HfRhIn5 [P4/mmm] | DFT (LDA) | atomic volume 20.4 Å^3/atom
triclinic C₄H₆Cl₁₀Sn₄ [P1̄, triclinic] | HSE06+D3 | atomic volume 22.5 Å^3/atom
monoclinic CuNbO₃ [C2/m, monoclinic] | DFT-PBEsol | atomic volume 13.8 Å^3/atom [measured: volume = 13.54 Å³/atom (diffraction)]
trigonal C₄MoSi₂Ti [P3m1, trigonal] | DFT-PBEsol | atomic volume 11.5 Å^3/atom